Calculated properties

compound; space group; system; functional; result; experimental value
HfZrCN; P3m1; -; GGA-PBE; "density of states within about 0.2 eV of the Fermi energy 0.313 states/eV per atom; mean Fermi speed 5.174 10⁵ m/s"; -
vacancy-ordered double perovskite Cs2WCl6; Fm-3m; -; WC; density of states within about 0.2 eV of the Fermi energy 1.370 states/eV per atom; -
silver; Fm-3m; (001) in-plane biaxial strain of -3%, no out-of-plane cell relaxation; r²SCAN; "density of states within about 0.2 eV of the Fermi energy 0.245 states/eV per atom; mean Fermi speed 15.03 10⁵ m/s; direction-averaged Drude plasma frequency 9.584 eV; in-plane Drude plasma frequency 9.582 eV; ħω_p,c 9.588 eV; ρ × λ (directional average) 8.230 10⁻¹⁶ Ω m²"; unstrained Ag (Fm-3m): plasma energy 9.2 eV (Drude fit with constant interband permittivity), plasma energy 9.01 eV, plasma energy 9.2 eV (optical constants)
beta-Sn; I41/amd; -2.4% biaxial strain in the (001) plane, other dimensions held; revPBE; "density of states within about 0.2 eV of the Fermi energy 0.427 states/eV per atom; mean Fermi speed 13.43 10⁵ m/s"; -
TaTiNbN3; I4mm; using the HfTiNbN3 cell parameters; GGA-PBEsol; "density of states within about 0.2 eV of the Fermi energy 0.447 states/eV per atom; direction-averaged Drude plasma frequency 8.910 eV; in-plane Drude plasma frequency 9.459 eV; ħω_p,c 7.697 eV; ρ × λ (directional average) 5.287 10⁻¹⁶ Ω m²; in-plane ρ_0 × λ (⊥ c) 4.771 10⁻¹⁶ Ω m²"; -
NbGa2; P6/mmm; -; r²SCAN; "density of states within about 0.2 eV of the Fermi energy 0.500 states/eV per atom; mean Fermi speed 4.643 10⁵ m/s"; -
rock-salt titanium nitride; -; -; GGA-PBEsol; "density of states within about 0.2 eV of the Fermi energy 0.404 states/eV per atom; mean Fermi speed 7.307 10⁵ m/s; direction-averaged Drude plasma frequency 7.930 eV; ρ × λ (directional average) 5.927 10⁻¹⁶ Ω m²"; plasma energy 7 eV
epsilon-titanium hydride; -; under an applied pressure of 6 GPa; LDA; density of states within about 0.2 eV of the Fermi energy 0.310 states/eV per atom; -
NbTiCN; P3m1; -; GGA-PBEsol; "density of states within about 0.2 eV of the Fermi energy 0.737 states/eV per atom; mean Fermi speed 2.504 10⁵ m/s; Hill-averaged shear modulus G_H 117.7 GPa; modulus of elasticity (Hill average) 309.3 GPa; C11 499.4 GPa; C12 174.3 GPa"; NbTiCN (alloy, Fm-3m): Young's modulus 460 GPa (sound velocity)
hcp titanium; -; -; GGA-PBE; "density of states within about 0.2 eV of the Fermi energy 1.093 states/eV per atom; mean Fermi speed 2.715 10⁵ m/s"; -
Ta2Re3; R-3m; -; LDA (VWN); density of states within about 0.2 eV of the Fermi energy 0.644 states/eV per atom; -
Ti2HfC3; I4/mmm; -; GGA-PBEsol; "density of states within about 0.2 eV of the Fermi energy 0.142 states/eV per atom; Hill-averaged shear modulus G_H 185.5 GPa; modulus of elasticity (Hill average) 447.7 GPa; C11 498.7 GPa; C12 151.3 GPa; C13 110.4 GPa"; -
AuAg2Sn; P-6m2; -; GGA-PBEsol; "density of states within about 0.2 eV of the Fermi energy 0.286 states/eV per atom; mean Fermi speed 11.46 10⁵ m/s; Hill-averaged shear modulus G_H 14.08 GPa; modulus of elasticity (Hill average) 40.34 GPa; C11 118.9 GPa; C12 90.03 GPa"; -
rutile ruthenium(IV) oxide; -; (001) plane strained biaxially by +2%; r²SCAN; "density of states within about 0.2 eV of the Fermi energy 0.551 states/eV per atom; E(ε) − E(0) 11.16 meV per atom; direction-averaged in-plane stress σ_ip (positive for tension) 8.141 GPa"; -
B2 LuAu; Pm-3m; -; PBE+D3(BJ); "density of states within about 0.2 eV of the Fermi energy 0.482 states/eV per atom; mean Fermi speed 7.119 10⁵ m/s; direction-averaged Drude plasma frequency 5.863 eV; ρ × λ (directional average) 11.46 10⁻¹⁶ Ω m²"; -
bcc tantalum; -; under an applied pressure of 12 GPa; WC; "density of states within about 0.2 eV of the Fermi energy 1.240 states/eV per atom; mean Fermi speed 6.508 10⁵ m/s"; -
half-Heusler LiInGe; F-43m; -; GGA-PBEsol; "density of states within about 0.2 eV of the Fermi energy 0.042 states/eV per atom; Hill-averaged shear modulus G_H 36.51 GPa; modulus of elasticity (Hill average) 87.53 GPa; C11 90.58 GPa; C12 27.36 GPa; C44 40.20 GPa"; -
WMoC; I-4m2; -; r²SCAN; "density of states within about 0.2 eV of the Fermi energy 0.373 states/eV per atom; Hill-averaged shear modulus G_H 188.1 GPa; modulus of elasticity (Hill average) 470.6 GPa; C11 679.0 GPa; C12 119.5 GPa; C13 179.5 GPa"; -
RuIr; P4/mmm; -; GGA-PBE; "density of states within about 0.2 eV of the Fermi energy 0.936 states/eV per atom; mean Fermi speed 6.668 10⁵ m/s; direction-averaged Drude plasma frequency 9.727 eV; in-plane Drude plasma frequency 9.781 eV; ħω_p,c 9.620 eV; ρ × λ (directional average) 3.995 10⁻¹⁶ Ω m²"; -
TiHfC2; P4/mmm; -; WC; "density of states within about 0.2 eV of the Fermi energy 0.152 states/eV per atom; mean Fermi speed 5.240 10⁵ m/s"; -
YAg2Sn; Fm-3m; -; LAK; "density of states within about 0.2 eV of the Fermi energy 0.324 states/eV per atom; mean Fermi speed 8.168 10⁵ m/s; Hill-averaged shear modulus G_H 12.22 GPa; modulus of elasticity (Hill average) 34.59 GPa; C11 70.79 GPa; C12 66.58 GPa"; -
ScYN2; P4/nmm; on the lattice of ScInN2; GGA-PBEsol; density of states within about 0.2 eV of the Fermi energy 0.035 states/eV per atom; -
hcp ruthenium; -; under an applied pressure of 9 GPa; r²SCAN; "density of states within about 0.2 eV of the Fermi energy 0.724 states/eV per atom; mean Fermi speed 7.388 10⁵ m/s"; -
Hf2VCN2; P3m1; -; LDA; density of states within about 0.2 eV of the Fermi energy 0.391 states/eV per atom; -